* USn3 [P4/mmm, no. 123], (110)-plane biaxial strain: +3%: DFT-HSE06 theoretical band gap 0.00 eV; vs experimental value: unstrained USn3 (Pm-3m): band gap = 0 eV (a metal, no gap)
* Pt3CuNi4 [Pmm2, no. 25]: DFT-HSE06 theoretical band gap 0.00 eV
* tantala (Ta2O5) [C2/m, no. 12], shear strain of +3% between the [001] and [010] directions: M11-L theoretical band gap 3.72 eV; vs experimental value: unstrained Ta2O5 (phase not stated): band gap = 4.0 eV (approximate)
* Rh3Co [P63/mmc, no. 194]: DFT-r2SCAN theoretical band gap 0.00 eV